Calculations on half-Heusler SnAuSc in F-43m, #216 (external pressure of 8 GPa) with HSEsol yield a calculated band gap Eg of 0.35 eV.

In the lab, GaP (P63mc) shows a band gap of 2.19 eV (nanostructure, film, 10 K, photoluminescence excitation). With hybrid DFT (HSE06), we obtain for wurtzite gallium monophosphide in P63mc, #186 ((11-20) plane strained biaxially by -2.25%) a calculated band gap Eg of 1.71 eV.

When unstrained LaAlO3 (perovskite, R-3c) is measured, the band gap is 5.6 eV. With hybrid DFT (HSE06), we obtain for rhombohedral lanthanum aluminium oxide (uniaxial [11-20] strain of +2%) a calculated band gap Eg of 4.99 eV.

With LDA+SOC, we obtain for Y3AsS2 in P-3m1, #164 (keeping the Sc3AsS2 lattice) a calculated band gap Eg of 0.00 eV.

With BEEF-vdW, we obtain for Hf3CO2 in I4/mmm, #139 (keeping the Hf3CN2 lattice) a calculated band gap Eg of 0.00 eV.

With MS0, we obtain for BaHSBr in P63mc, #186 (keeping the BaHSI lattice) a calculated band gap Eg of 4.58 eV.

With BLYP+D3(BJ), we obtain for Ga4BAs5 in I-4m2 (on the lattice of Ga4BP5) a calculated band gap Eg of 0.62 eV.

Calculations on the Y-Cd-Al-In compound Y6Cd2AlIn3 in I4mm, #107 with hybrid DFT (HSE06) yield a calculated band gap Eg of 0.00 eV.